Calculated properties

r2SCAN-L run on tetragonal Hf1 P2 Ru2 [I4/mmm] finished: mean atomic volume = 14.6 Å³ per atom
GW (G0W0@HSE06) run on monoclinic Cd1 Se4 Zn3 [Pm], on the lattice of MgZn3Se4 finished: calculated Eg = 2.61 eV; vs lab value: Cd1 Se4 Zn3 (alloy, F-43m): band gap = 2.46 eV (film, 15 K, photoluminescence)
PBEsol run on trigonal As1 La1 Zn1 [P3m1], on the lattice of LaAuAs finished: in-plane ρ0 × λ (⊥ c) = 70.94 10⁻¹⁶ Ω m², c-axis resistivity–mean free path product = 60.57 10⁻¹⁶ Ω m²
LDA run on tetragonal Ag1 Fe4 Pd6 Zn1 [I4/mmm] finished: total magnetic moment per atom = 1.11 Bohr magnetons per atom
r2SCAN run on Y3Zn2 [Cmmm] finished: mean atomic volume = 25.7 Å³ per atom
HSE06 run on MnSb2 [I4/mcm] finished: bulk modulus = 61 GPa
HSE06 run on tetragonal Sn1 V1 Zr1 [I4/mmm] finished: DOS within ~0.2 eV of EF = 0.438 states/eV per atom
LDA run on tetragonal Al3 La1 Mg4 [P4/mmm] finished: mean atomic volume = 23.0 Å³ per atom
PBEsol run on rhombohedral As3 Be3 H3 Mg1 Zn2 [R3] finished: formation energy from the elements = 0.02 eV per atom
PBEsol run on monoclinic Ba2 Br1 Cl1 O2 Zn1 [Cm] finished: CBM effective mass = 0.41 m₀
GAM run on rhombohedral Al1 O3 Ti1 [R3̄], +1% biaxial strain in the (0001) plane, other dimensions held finished: total magnetic moment per atom = 0.20 Bohr magnetons per atom
HSE06 run on hexagonal Co1 Ru1 Ta1 [P6₃/mmc], at 6 GPa finished: DOS within ~0.2 eV of EF = 0.367 states/eV per atom